Crystal & Symmetry & Case & experiment & Functional & Remark & Result \\
\hline
CrCuAl & P4/nmm, no. 129 & (110)-oriented surface, 8.3 Å thick & - & SevenNet-l3i5 (machine-learned potential) & - & γ_surf 1.70 J/m2 \\
Rb2InBiBr6 & R3 & Ba substituting for Rb (site 1 of 2), 1 in 6 & - & r2SCAN & - & total spin moment m_s of the cell 1 Bohr magnetons; largest atomic spin magnetic moment 0.391 Bohr magnetons \\
Ti2VC & P63/mmc & - & - & PET-OMat-S (machine-learned potential) & - & formation energy per atom -0.33 eV per atom \\
Rh2PtAl4 & C2/m, no. 12 & - & - & LDA & - & density of states within about 0.4 eV of the Fermi energy 0.287 states/eV per atom \\
Ce5Fe2B6 & R-3m, no. 166 & neutral vacancy on the Ce sublattice (14-fold site), calculated in a cell of 52 atoms & - & PBEsol & doubtful: this method may have relaxed the cell to another structure than the given one & density of states within about 0.4 eV of the Fermi energy 1.224 states/eV per atom \\
Rb2Cu2Mn2Te3S & C2 & - & - & HSE06 & not the ground state & largest atomic spin magnetic moment 4.436 Bohr magnetons; mixing enthalpy with respect to I-4m2 RbCuMnTe2 and I-4m2 RbCuMnS2 14.57 meV atom⁻¹ \\
Ba4SrTa4O15 & P-3m1, no. 164 & - & - & HSE06 & - & density 7.812 g/cm³; average distance from each atom to its closest neighbor 2.086 angstrom; lattice parameter a 5.760 angstrom; c-axis length 11.84 angstrom; mean nearest-neighbour (NN) distance of barium for a coordination number of 9 2.844 angstrom; mean nearest-neighbour (NN) distance of strontium for a coordination number of 9 2.806 angstrom \\
BaAu2GaAl & I-4m2, no. 119 & neutral H in an interstitial position, calculated in a cell of 25 atoms & - & r2SCAN+SOC & - & density of states within about 0.4 eV of the Fermi energy 0.463 states/eV per atom \\
Cd5HgSe4Te2 & Cm, no. 8 & neutral vacancy on the Te sublattice (next to 3 Cd and 1 Hg), calculated in a cell of 36 atoms & - & r2SCAN & - & calculated largest energy gap near the Fermi level 1.057 eV; calculated HOMO-LUMO energy gap ΔE_HL 1.057 eV \\
Li2ZnGeS4 & Pc, no. 7 & Ge-site Sn, on 1 of 4 sublattice sites & - & r2SCAN & - & lattice parameter a 6.284 angstrom; lattice constant b 6.590 angstrom; c-axis length 10.07 angstrom; average of the 4 shortest interatomic distances from the doping site 2.396 angstrom; volume change per atom 1.698 % \\
NaSr2LaS4 & P2/m, no. 10 & neutral vacancy on the Sr sublattice (site 2 of 2), 32-site supercell, all Δμ = 0 relative to the elemental phases & - & r2SCAN & - & energy of formation 7.85 eV \\
monoclinic yttrium niobate & - & O-site Ge (4-fold site), on 1 of 16 sublattice sites & undoped YNbO4 (monoclinic fergusonite, C2/c): band gap = 4.56 eV (powder, 300 K, diffuse reflectance) & HSE06 & - & calculated largest energy gap near the Fermi level 2.348 eV; calculated HOMO-LUMO energy gap ΔE_HL 1.346 eV \\
LaSc5Rh4 & P4/mmm & - & - & PET-OMat-S (machine-learned potential) & - & frequency of the lowest Γ-point optical mode (negative values denote imaginary frequencies) 44.93 cm^-1 \\
MnRh2TeO8 & P2/m & neutral O vacancy (next to 2 Rh and 1 Te), 24-atom cell & - & r2SCAN & - & average outward displacement of the defect's nearest neighbors -0.098 angstrom; maximum change in position of a host atom 0.193 angstrom \\
1T-niobium disulfide & P-3m1, no. 164 & S-site C, 12.5% C doping & - & vdW-DF3-opt2 & - & density of states within about 0.4 eV of the Fermi energy 0.371 states/eV per atom \\
β-sodium azide & - & neutral Na interstitial, 32-atom supercell, N-rich conditions & - & HSE06 & doubtful: it includes the strain energy of another functional's geometry & energy of formation 2.26 eV \\